Q: What does mBEEF give for orthorhombic Ni5Fe (space group #65) (keeping the FePd5 lattice)?
A: The average DOS within approximately ±0.2 eV of the Fermi level is 0.705 states/eV per atom, the near-EF spin polarization is -58.14 % and the largest local spin magnetic moment μ_spin is 3.385 μ_B.

Q: What does rMS-RPBEl give for monoclinic SnHf3O2 (space group #12) (remark: doubtful: it includes the strain energy of another functional's geometry)?
A: The formation energy from the elements is -1.42 eV per atom.

Task: estimate the PET-OMat-S (machine-learned potential) result for Al4SnSiS2 (space group I-4).
Answer: elastic tensor component C44 37.19 GPa, νH 0.274, vL (polycrystal) 5.834 km s⁻¹, vt (polycrystal) 3.256 km s⁻¹ and Debye temperature from elastic constants 376.0 K

Task: estimate the r2SCAN+SOC result for trigonal InSbS3 (space group #156).
Answer: CBM effective mass 0.27 m0

Q: What does SevenNet-0 (machine-learned potential) give for tetragonal Ni4PdCoFe2 (space group #123)?
A: The elastic tensor component C44 is 65.99 GPa, the νH is 0.385, the vL (polycrystal) is 4.975 km s⁻¹, the vt (polycrystal) is 2.153 km s⁻¹ and the Debye temperature from elastic constants is 319.8 K.

Q: What does PBEsol give for tetragonal Ru2Sr3O7 (space group #139) (+2% (110) biaxial strain) (remark: doubtful)?
A: The mean atomic volume is 13.0 Å³ per atom.
In the lab, unstrained Ru2Sr3O7 (I4/mmm) shows a volume of 12.96 Å³/atom (diffraction).

Q: What does PBEsol give for rhombohedral SnMgNa2Cl6 (space group #146) (remark: without LO-TO splitting)?
A: The maximum zone-center phonon frequency (no LO-TO splitting) is 249 cm^-1.

Task: estimate the vdW-DF2 result for In3N2Sb (space group P31m).
Answer: theoretical bandgap energy 0.00 eV

Q: What does PBEsol give for cubic Bi2SnHg (space group #225)?
A: The formation energy from the elements is 0.06 eV per atom.

Q: What does OFR2 give for tetragonal InSc2YN (space group #123) (+1.5% (100) biaxial strain)?
A: The average DOS within approximately ±0.2 eV of the Fermi level is 0.495 states/eV per atom, the E(ε) − E(0) is 5.428 meV/atom and the average in-plane stress (tensile positive) is 3.184 GPa.

Task: estimate the LDA result for monoclinic Al6CuRu2 (space group #15).
Answer: average DOS within approximately ±0.4 eV of the Fermi level 0.474 states/eV per atom

Q: What does r2SCAN+rVV10 give for hexagonal GaZnCd4N2 (space group #187) (keeping the Co4ZnGaN2 lattice)?
A: The average DOS within approximately ±0.2 eV of the Fermi level is 0.390 states/eV per atom.

Q: What does rev-vdW-DF2 give for orthorhombic BiCu (space group #51)?
A: The a-axis length is 5.165 Å, the b is 4.211 Å, the c-axis lattice parameter is 7.945 Å, the ρ is 10.48 g/cm³ and the average nearest-neighbor distance ⟨dNN⟩ is 2.661 Å.
When it is measured, a = 5.189, b = 4.231, c = 7.867 Å (orthorhombic, Co2InTb type, 100 K, Pmma setting, synchrotron powder XRD, on the paper's own axes).

Task: estimate the PET-OMat-S (machine-learned potential) result for BaAg2PbSi (space group I4mm).
Answer: Voigt–Reuss–Hill shear modulus 21.82 GPa, Hill-averaged Young's modulus 57.03 GPa, elastic tensor component C11 85.08 GPa, elastic tensor component C12 22.39 GPa, elastic tensor component C13 40.94 GPa and elastic tensor component C33 63.34 GPa

Q: What does AM05 give for rhombohedral Hf2Cr2C3 (space group #160) (-1% (10-10) biaxial strain)?
A: The theoretical bandgap energy is 0.00 eV.

Q: What does r²SCAN give for cubic Ni7V (space group #225) (remark: doubtful)?
A: The total magnetic moment per atom is 0.30 μB per atom.